DFT results

Q: What does PET-OMAD-S (machine-learned potential) give for PdAg (P-6m2)?
A: The shear modulus (VRH average) is 52.33 GPa, the VRH Young's modulus is 140.7 GPa, the elastic constant C11 is 235.6 GPa, the elastic constant C12 is 128.5 GPa, the elastic constant C13 is 94.78 GPa and the elastic constant C33 is 249.7 GPa.

Task: estimate the HSE03 result for L1₁-ordered CuPt.
Answer: volume 13.7 Å^3/atom

Q: What does r²SCAN give for BaYSe2F (P4/mmm)?
A: The formation energy is -2.88 eV atom⁻¹.

Q: What does CHGNet 0.3.0 (machine-learned potential) give for CrTi4 (I4/m, #87) (+1.5% biaxial strain in the (001) plane) (remark: without LO-TO splitting)?
A: The top zone-centre optical mode is 198 cm-1.

Task: estimate the vdW-DF3-opt2 result for BaPtSiZn2 (I4mm, #107).
Answer: formation energy -0.51 eV atom⁻¹

Task: estimate the HSE result for SrPdAuSi2 (I-4m2) (-1.2% uniaxial strain along [110]) (remark: without LO-TO splitting).
Answer: top zone-centre optical mode 335 cm-1

Q: What does r²SCAN give for V2TiSiC4 (P3m1) (+2.25% uniaxial strain along [0001], other dimensions held)?
A: The mean NN distance is 1.927 Å, the min. V–1NN distance is 1.870 Å and the longest V–X distance (X = first-shell neighbor) is 2.069 Å.

Task: estimate the PET-OMat-S (machine-learned potential) result for Si3Sn (Pmmn, #59) (-2.25% biaxial strain in the (010) plane).
Answer: ΔE vs. the undeformed cell 11.69 meV/atom and half-trace of the in-plane stress tensor (compression negative) -3.543 GPa

Task: estimate the mTASK result for Rb2AuI (R3m).
Answer: calculated E_g^dir 5.551 eV

Task: estimate the PBEsol+D3(BJ) result for Cu2In3 (P-3m1).
Answer: near-Fermi-level density of states (DOS, window half-width ≈ 0.2 eV) 0.357 states/eV per atom

Q: What does r²SCAN give for WCu2 (I4/mmm)?
A: The near-Fermi-level density of states (DOS, window half-width ≈ 0.2 eV) is 0.512 states/eV per atom and the mean Fermi velocity ⟨v_F⟩ is 5.745 10⁵ m/s.

Task: estimate the HSE result for O3Ti2Zr4 (C2/m, #12).
Answer: volume 14.6 Å^3/atom

Task: estimate the r2SCAN+D3(BJ)-ATM result for Mg5S4Te (I-4m2, #119) (-1% biaxial strain in the (001) plane) (remark: without LO-TO splitting).
Answer: top zone-centre optical mode 402 cm-1

Task: estimate the GGA-PBEsol result for Li3Se4V (P-43m, #215).
Answer: elastic constant C44 1.68 GPa, Poisson's ratio from the Hill-averaged bulk and shear moduli 0.323, polycrystalline longitudinal sound velocity 2.374 km s⁻¹, polycrystalline transverse sound velocity 1.215 km s⁻¹ and θ_D from the mean sound velocity 132.7 K

Q: What does AFQMC give for GaNaO2 (I-42d, #122)?
A: The cohesive energy per atom is 4.495 eV atom⁻¹.

Q: What does SevenNet-l3i5 (machine-learned potential) give for AuF6La (Fm-3m, #225) (remark: without LO-TO splitting)?
A: The top zone-centre optical mode is 588 cm-1.

Q: What does HSE give for Au6CdPd (I4/mmm, #139)?
A: The volume is 17.4 Å^3/atom.

Q: What does GGA-PBEsol give for Rb4SeTe (R-3m)?
A: The volume is 45.9 Å^3/atom.

Q: What does HSE give for Au2BiCs4P (Amm2, #38)?
A: The calculated E_g^dir is 1.587 eV.

Q: What does GW (G0W0@PBE) give for GaO4Ta (Cmmm, #65) (+3% uniaxial strain along [100])?
A: The calculated band gap is 3.31 eV.
In the lab, unstrained GaO4Ta (P2/c) shows a band gap of 4.61 eV (powder, diffuse reflectance).

Task: estimate the PET-OMat-S (machine-learned potential) result for As2CsRbZn2 (P-3m1, #164).
Answer: volume 30.8 Å^3/atom

Q: What does MACE-MPA-0 (machine-learned potential) give for AgAuIr2Sn8 (I4/mmm, #139)?
A: The volume is 24.0 Å^3/atom.

Q: What does r²SCAN give for Ga2GeO4 (Ama2, #40) (-1% biaxial strain in the (010) plane)?
A: The cell length a is 8.202 Å, the unit-cell parameter b is 9.862 Å, the lattice constant c is 5.027 Å, the volumetric mass density is 4.510 g cm⁻³, the mean NN distance is 1.832 Å and the min. Ga–1NN distance is 1.782 Å.

Q: What does vdW-DF-cx give for Au8MoW (Cmmm, #65)?
A: The near-Fermi-level density of states (DOS, window half-width ≈ 0.2 eV) is 0.504 states/eV per atom.